Computed values

Formula	Space group	experiment	Theory	Result
C15 PrPt2	-	a = 7.709 Å	r²SCAN+D4	lattice constant a 7.768 Å
GdSi	Pnma, no. 62	saturation moment per atom 3.65 μB (single crystal, in a saturating field, 4.2 K, pulsed-field magnetization up to 40 T)	r2SCAN	net magnetic moment 3.8 μB per atom
Cs2PdSe8	I41/acd	-	PBE+D3	formation energy -0.5 eV per atom
rutile F2Ni	P42/mnm, no. 136	cohesive energy 4.26 eV per atom (heats of formation)	r2SCAN	cohesive energy 4.37 eV per atom